Simulation summary

PtCo3Ni (R3m)
functional: r²SCAN
remark: doubtful: it includes the strain energy of another functional's geometry
ΔEf: 0.03 eV per atom

half-Heusler TiPtGe (F-43m), -1.2% biaxial strain in the (110) plane
functional: GGA-PBEsol
remark: doubtful
conduction-band effective mass: 0.52 m₀

Ca2BO3F (R-3c)
functional: r²SCAN
ΔEf: -3.17 eV per atom

MgCuAlTe3 (Cm)
functional: GGA-PBEsol
lowest zone-centre optic mode frequency (negative when imaginary): 43.85 cm-1

cubic Pt3Al, under biaxial strain of +0.8% in the (110) plane
functional: r²SCAN
D(E) averaged from about 0.2 eV below to about 0.2 eV above EF: 0.661 states/eV per atom
mean carrier speed at the Fermi energy: 3.972 10⁵ m/s
strain energy per atom: 2.538 meV/atom
direction-averaged in-plane stress σip (positive for tension): 3.320 GPa

Zr3Co2Cu (P4/mmm)
functional: MACE-MPA-0 (machine-learned potential)
c44: 23.08 GPa
Poisson's ratio (Voigt–Reuss–Hill average): 0.394
longitudinal sound speed in the polycrystalline material: 4.546 km/s
transverse elastic wave velocity in the polycrystal: 1.902 km/s
Debye temperature from elastic constants: 250.6 K

Ti2Rh (I4/mmm)
functional: r²SCAN
unit cell dimension a: 3.053 Å
c: 9.827 Å
density ρ: 7.204 g/cc
avg. NN distance rNN: 2.680 Å
observed: a = 3.06, c = 9.81 Å (MoSi2 type, alloy with 30 at.% Rh); Ti2Rh (phase not stated): density 6.76 g/cm³

RbYBiH (R3m)
functional: GGA-PBEsol
remark: without LO-TO splitting
highest phonon wavenumber at q = 0 (without LO–TO splitting): 1203 cm-1

ScYAl2O6 (P-3m1)
functional: PBE0
calculated direct band gap: 6.732 eV

In4B2P3As3 (P3m1)
functional: PET-OMAD-S (machine-learned potential)
G_VRH: 21.69 GPa
Young's modulus (Voigt–Reuss–Hill average): 58.90 GPa
c11: 89.45 GPa
c12: 52.68 GPa
c13: 47.50 GPa
c33: 164.8 GPa

AuIn2 (Fm-3m)
functional: GGA-PBEsol
c44: 24.80 GPa
Poisson's ratio (Voigt–Reuss–Hill average): 0.357
longitudinal sound speed in the polycrystalline material: 3.132 km/s
transverse elastic wave velocity in the polycrystal: 1.475 km/s
Debye temperature from elastic constants: 173.1 K
observed: Debye temperature 187 K

InGa5P2Sb4 (P3m1), at 2 GPa
functional: r²SCAN
atomic volume: 26.0 Å^3/atom

CuPdAu7 (P-31c)
functional: r²SCAN
ΔEf: -0.04 eV per atom

SbGaO3 (Pm-3m)
functional: LDA (VWN)
conduction-band effective mass: 0.16 m₀

A15-type V3Ge
functional: rSCAN
remark: doubtful: it includes the strain energy of another functional's geometry
ΔEf: -0.38 eV per atom
observed: formation enthalpy -141.2 kJ/mol (cubic, 298 K)

BaScSnF (P4/nmm)
functional: vdW-DF3-opt2
c33: 42.82 GPa
c44: 25.07 GPa
Poisson's ratio (Voigt–Reuss–Hill average): 0.280
longitudinal sound speed in the polycrystalline material: 3.722 km/s
transverse elastic wave velocity in the polycrystal: 2.058 km/s
Debye temperature from elastic constants: 227.5 K

AlB2-type CrB2, -0.5% uniaxial strain parallel to [0001]
functional: GGA-PBEsol
atomic volume: 7.4 Å^3/atom
observed: unstrained CrB2 (P6/mmm): volume 7.82 Å³/atom (diffraction)

NiAg (Pmma), spin-polarized, FM
functional: HSE
remark: doubtful: it includes the strain energy of another functional's geometry
ΔEf: 0.18 eV per atom

ZrRuMnAl (F-43m), under uniaxial strain of +1.6% in the [001] direction, other dimensions fixed
functional: GGA-PBEsol
orbital moment m_orb of the most strongly magnetic element: 0.074 μB
strain energy per atom: 2.852 meV/atom
applied uniaxial stress (σ > 0 for tension): 3.842 GPa

WCr2PtC (P4/mmm), lattice parameters set to WCr2PtN values
functional: MACE-MPA-0 (machine-learned potential)
G_VRH: 137.5 GPa
Young's modulus (Voigt–Reuss–Hill average): 360.6 GPa
Poisson's ratio (Voigt–Reuss–Hill average): 0.311
longitudinal sound speed in the polycrystalline material: 6.124 km/s
transverse elastic wave velocity in the polycrystal: 3.205 km/s
Debye temperature from elastic constants: 462.7 K

BaTeWO6 (P3)
functional: r²SCAN
c33: 40.43 GPa
c44: 28.44 GPa
Poisson's ratio (Voigt–Reuss–Hill average): 0.336
longitudinal sound speed in the polycrystalline material: 3.412 km/s
transverse elastic wave velocity in the polycrystal: 1.697 km/s
Debye temperature from elastic constants: 223.7 K

AuCu2GaTe4 (Fmm2)
functional: HSE
D(E) averaged from about 0.4 eV below to about 0.4 eV above EF: 0.458 states/eV per atom

NaH6PO6 (P2_12_12_1), 7.5 GPa
functional: r²SCAN
atomic volume: 7.8 Å^3/atom
observed: NaH6PO6 (P212121) at ambient pressure: volume 9.77 Å³/atom (diffraction)

BaPb3 (R-3m), under biaxial strain of -0.8% in the (0001) plane
functional: r²SCAN
unit cell dimension a: 7.363 Å
c: 25.93 Å
density ρ: 9.319 g/cc
avg. NN distance rNN: 3.379 Å
min. Pb–1NN distance: 3.183 Å
distance from Pb to its farthest first-shell neighbor: 4.180 Å
observed: unstrained BaPb3 (Mg3In type, R-3m): density 9.62 g/cm³ (single crystal, X-ray density, single-crystal X-ray diffraction); unstrained BaPb3 (hR9, R-3m): a = 7.287, c = 25.77 Å

MoPt3 (Pm-3m), -1.5% biaxial strain in the (001) plane
functional: AM05
D(E) averaged from about 0.2 eV below to about 0.2 eV above EF: 1.490 states/eV per atom
largest on-site spin moment: 0.000 μB

ordered CdAl1.5Ga0.5S4 (C2)
functional: M06-2X
calculated direct band gap: 6.299 eV

Fe6ZrGe4 (R-3m), FM configuration
functional: WC
magnetization M: 1.00 μ_B/atom

4H-SiC, +4.5% shear deformation between [1-100] and [11-20]
functional: GW (G0W0@r2SCAN)
calculated direct band gap: 4.333 eV
observed: unstrained SiC (cubic, F-43m): smallest direct gap 6.0 eV (300 K)

Na2TlBr3 (Immm)
functional: PET-OMat-S (machine-learned potential)
lowest zone-centre optic mode frequency (negative when imaginary): 23.27 cm-1

Ca4Mg2As2BiSb (Cm)
functional: GGA-PBEsol
ΔEf: -0.95 eV per atom

Sr3Zn4Si2 (C2/m), 6 GPa
functional: WC
D(E) averaged from about 0.2 eV below to about 0.2 eV above EF: 0.374 states/eV per atom

CdLaAu2Zn2 (P-3m1), under uniaxial strain of +2.25% in the [11-20] direction, other dimensions fixed
functional: BLYP
D(E) averaged from about 0.2 eV below to about 0.2 eV above EF: 0.551 states/eV per atom